DFT results

Crystal & Symmetry & System & Functional & Remark & Result & experiment \\
\hline
NbMoGe$_2$Si$_2$ & F222, No. 22 & [100] axis strained uniaxially by -0.75% & r2SCAN meta-GGA & - & calculated band gap 0.0 eV & - \\
YAlN$_2$ & P$\bar{6}$m2, No. 187 & - & r2SCAN meta-GGA & - & volume 14 Å³/atom & - \\
zinc-blende SiC & - & [001] axis strained uniaxially by -1.5% & PET-OMAD-S (machine-learned potential) & without LO-TO splitting & highest zone-center phonon frequency 790 cm-1 & unstrained SiC (3C (zinc blende), F-43m): highest zone-centre phonon = 797.5 cm⁻¹ (292 K, FTIR reflectance) \\
ThDy & Pm$\bar{3}$m, No. 221 & - & SevenNet-0 (machine-learned potential) & not the ground state; without LO-TO splitting & highest zone-center phonon frequency 57 cm-1 & - \\